First-principles data

compound; space group; system; theory; remark; cell volume per atom [Å³/atom]; measured
CaAs; P-62m; +1% uniaxial strain along [0001]; r2SCAN; -; 27; unstrained CaAs (P-62m): volume = 26.39 Å³/atom (diffraction)
Al3Ga4N2As5; R3m, rhombohedral; -; PET-OMAD-S (machine-learned potential); -; 19; -
SrPdP6; C2/m; -; PET-OMat-S (machine-learned potential); -; 22; -
ordered TaReS3Te0.5Se0.5; Cm, monoclinic; -; r2SCAN; -; 21; -
Sn2MgSrSe4; Cmmm, orthorhombic; (100) biaxial strain, ε = +3%; r2SCAN; -; 27; -
Cu4MoTi5; P4/mmm, tetragonal; -; r2SCAN; -; 15; -
CrTe; I-4m2; -; PBEsol; not the ground state; 25; CrTe (P63/mmc): volume = 21.31 Å³/atom (diffraction)
Pb2GeMgTe4; Cmmm, orthorhombic; P = 2 GPa; PBEsol; -; 29; -
C28H24N2O4Se4; P-1, triclinic; -; r2SCAN+rVV10; -; 10; -
La2Cr2C3; C2/m; -; r2SCAN; -; 15; -
FeMnBaP2O8; R3, rhombohedral; -; r2SCAN; not the ground state; 12; -
AlCuCo2; P4/mmm, tetragonal; -; PET-OMat-S (machine-learned potential); -; 11; -